Compound  Space group  Case  Functional  Result  measured
InP  -  r2SCAN+rVV10 optimized structure  PBE0  calculated minimum direct energy gap 2.01 eV  band gap 1.34 eV (zinc blende, 300 K)
antifluorite Li2Te  Fm-3m  -  r2SCAN+rVV10  heat of formation -1.18 eV atom⁻¹  formation enthalpy -85 kcal/mol, or -1.23 eV/atom (298 K)
C15 Pt2Er  -  -  revTPSS  heat of formation -1.09 eV atom⁻¹  formation enthalpy -323.3 kJ/mol (powder, direct synthesis calorimetry)
GdPd  Cmcm  -  r2SCAN+D3  lattice parameter a 3.740 Å; b lattice parameter 10.591 Å; length of lattice vector c 4.516 Å  a = 3.736, b = 10.55, c = 4.548 Å (diffraction, on the paper's own axes)
Li2SiO3  Cmc21  -  revPBE  lattice parameter a 9.550 Å; b lattice parameter 5.507 Å; length of lattice vector c 4.781 Å  a = 9.36, b = 5.395, c = 4.675 Å (diffraction, on the paper's own axes)
rhombohedral GaF3  -  -  vdW-DF3-opt2  calculated E_gap 4.93 eV  band gap 9.6 eV (rhombohedral)
γ-CuI  F-43m  -  PBE  TO phonon frequency at Γ 122 cm-1  zone-centre TO phonon 128 cm⁻¹ (zinc blende, 190 K, Raman)
IrAs3  Im-3  -  vdW-DF2  volume 21.9 A^3/atom  volume 18.97 Å³/atom (diffraction)
rocksalt BaS  Fm-3m  r2SCAN+rVV10 optimized structure  HSE06 with spin-orbit coupling  calculated E_gap 3.07 eV  band gap 3.78 eV
SnGaKSe4  I222  -  BEEF-vdW  calculated E_gap 1.67 eV  SnGaKSe4 (γ, cubic, Pa-3): band gap 2.1 eV
PdK2Se10  Pbam  r2SCAN+rVV10 optimized structure  LC-ωPBE  calculated minimum direct energy gap 6.29 eV  -
Ba2B6O13H4  P2_1  -  HSEsol  lattice parameter a 6.766 Å; b lattice parameter 8.649 Å; length of lattice vector c 8.402 Å; β angle 100.81 deg  -